Crystal, Space group, System, Theory, Remark, Computed electronic band gap [eV], experimental value
TaPd5Zn4, No. 123, -, r2SCAN-L, -, 0.00, -
Hf3ZrS8, R-3m, +2.4% uniaxial strain along [1-100], rev-vdW-DF2, -, 0.79, -
Be3HgS4, No. 215, fixed Be3HgSe4 cell, r2SCAN, -, 2.35, -
Heusler MnCo2Sn, -, -, rSCAN, -, 0.00, -
Ru2GeSi, No. 4, "biaxial ε∥ = +1.2%, (010) plane", GW (G0W0 from PBE), doubtful, 0.20, "unstrained RuSi0.5Ge0.5 (alloy, P213): band gap = 0.2 eV (electrical transport)"
Li2HCl, No. 166, "biaxial ε∥ = +3%, (0001) plane", LDA, -, 3.68, -
SrCuZnGe2, No. 119, -, optB88-vdW, -, 0.00, -
Pb3HgTe4, P4/mmm, at 2 GPa, HSE06, -, 0.00, -
MgHf3N4, No. 221, -, PBEsol, -, 0.00, -
C8H10S4, No. 4, -, HSE06+D3, -, 3.03, -
NdCuIn3, I4mm, -, r2SCAN, -, 0.00, -
Li2Ti7Nb6O30, No. 143, -1.5% [1-100] uniaxial strain, LAK, -, 3.07, -
Sn5S6Te4, P3m1, -, vdW-DF-C09, -, 0.00, -
GaB3N2P2, No. 6, -, HSE06, -, 0.00, -
CoIrNi2Cu2, C2/m, on the lattice of CoIrPt2Cu2, rMS-RPBEl, -, 0.00, -
Ca2Sc3GaB4O14, No. 146, -, PBEsol, -, 4.48, -
C4H4O2, No. 4, -, DD-r2SCANH, -, 7.27, -
Zr2GeC MAX phase, No. 194, "biaxial ε∥ = +0.75%, (0001) plane", HSE06, -, 0.00, -
Ir3RhCo6, No. 156, -, HSE06, doubtful: the cell isn't fully relaxed, 0.00, -
TiBr2I2, Cmmm, -, vdW-DF-cx, -, 0.22, -
C10H16N2O2, No. 2, -, HSE06+D3(BJ), -, 4.21, -
Sn3CuAg2, No. 167, -, WC, -, 0.00, -
Pb4Ge7C5, No. 6, fixed Sn4Ge7C5 cell, HSE06, -, 0.00, -
BiAs2ScSe2Te4, No. 6, -, rev-vdW-DF2, -, 0.49, -
K2TlNbO4, No. 121, -, evGW@r2SCAN, -, 5.90, -
PdV2Te6, No. 12, -, PBEsol+DMFT, -, 0.00, -
MgIn2SnAs4, No. 5, -, SCAN, -, 0.30, -
1T-ZrTe2, -, [11-20]–[1-100] shear strain: +3.6%, PBEsol, -, 0.00, -
RbCdSbCl6, No. 149, "biaxial ε∥ = -1.2%, (0001) plane", HSE06, -, 4.40, -
BiTlF6, No. 148, -, LDA, -, 2.44, -
Fe4CoSe8, C2/m, -, HSE06, -, 0.00, -
FeNb2O6, No. 136, -, GW (G0W0 from r2SCAN), doubtful, 0.82, "FeNb2O6 (columbite, Pbcn): optical gap = 2.08 eV (Fe2+ to Nb5+ charge-transfer transition)"